Calculated properties

[LAK] C3 Ir1 N1 P2 Sr3 (Pm) (remark: doubtful: it includes the strain energy of another functional's geometry): formation energy per atom = -0.52 eV atom⁻¹
[r²SCAN] vanadium rhenium carbide V2Re2C3 (C2/m): formation energy per atom = -0.18 eV atom⁻¹
[PET-OMat-S (machine-learned potential)] YNi2Zn (Pmma): formation energy per atom = -0.44 eV atom⁻¹
[PBEsol] Cu2GeS3 (Cm), Cm order (remark: doubtful: it relaxed to a cell whose proportions differ from the given one's by over 8%): formation energy per atom = -0.29 eV atom⁻¹; vs experimental value: Cu2GeS3 (Cc): formation enthalpy -213.7 kJ/mol (298 K, EMF)
[HSE06] La4Bi3Te (P2/c) (remark: doubtful: it includes the strain energy of another functional's geometry): formation energy per atom = -1.47 eV atom⁻¹
[PBEsol] gold copper silicide Au3Cu4Si (P4/mmm): formation energy per atom = -0.03 eV atom⁻¹
[LDA] lead lanthanum niobium oxide Pb2LaNbO6 (C2/m) (remark: doubtful: it includes the strain energy of another functional's geometry): formation energy per atom = -2.52 eV atom⁻¹
[rMS-RPBEl] cubic perovskite BaMoO3: formation energy per atom = -2.21 eV atom⁻¹; vs experimental value: formation enthalpy -1228 kJ/mol (cubic perovskite, powder, 298.15 K, oxygen bomb calorimetry)
[PBEsol] tungsten ruthenium silicide WRu6Si5 (Cmmm): formation energy per atom = -0.47 eV atom⁻¹
[HSE06] cesium potassium sulfide CsK3S2 (I-42d): formation energy per atom = -1.10 eV atom⁻¹
[r²SCAN] Bi1 Ga2 Sb1 (P-4m2): formation energy per atom = -0.12 eV atom⁻¹
[optB88-vdW] titanium zirconium tantalum selenide TiZrTaSe6 (P3m1) (remark: doubtful: it includes the strain energy of another functional's geometry): formation energy per atom = -1.10 eV atom⁻¹
[HSE06] aluminum indium sulfide AlInS2 (R3m): formation energy per atom = -0.82 eV atom⁻¹
[MACE-MPA-0 (machine-learned potential)] La-Ag-Ni-Sn compound La3Ag2NiSn3 (P-62m): formation energy per atom = -0.57 eV atom⁻¹
[PBEsol] Ga3N2P (R3): formation energy per atom = -0.33 eV atom⁻¹
[r²SCAN-L] Na2UF6 (Immm): formation energy per atom = -3.50 eV atom⁻¹
[rMS-RPBEl] CaMgAg3AuIn2 (R3m), R3m order with 50% unlike pairs (remark: doubtful: it includes the strain energy of another functional's geometry): formation energy per atom = -0.31 eV atom⁻¹
[PBEsol] strontium palladium silicide Sr2Pd4Si3 (I-4m2): formation energy per atom = -0.69 eV atom⁻¹
[PBEsol] titanium chromium aluminum carbide TiCr2AlC2 (P6_3/mmc): formation energy per atom = -0.46 eV atom⁻¹
[SevenNet-0 (machine-learned potential)] Mn-Cr-Co compound MnCr2Co5 (Cmmm): formation energy per atom = -0.01 eV atom⁻¹
[PBEsol+D3(BJ)] C9H5N (P-1) (remark: doubtful: it includes the strain energy of another functional's geometry): formation energy per atom = 0.34 eV atom⁻¹
[rSCAN] potassium scandium iodide KSc2I6 (P-31m) (remark: doubtful: it includes the strain energy of another functional's geometry): formation energy per atom = -1.57 eV atom⁻¹
[r²SCAN+D3(BJ)] CsMg2Zn2As3 (Pmmm) (remark: doubtful: it includes the strain energy of another functional's geometry): formation energy per atom = -0.63 eV atom⁻¹
[HSE06] tantalum niobium nitride TaNbN2 (Pm), Pm chemical order, 42% hetero-pairs (remark: doubtful: it includes the strain energy of another functional's geometry): formation energy per atom = -1.34 eV atom⁻¹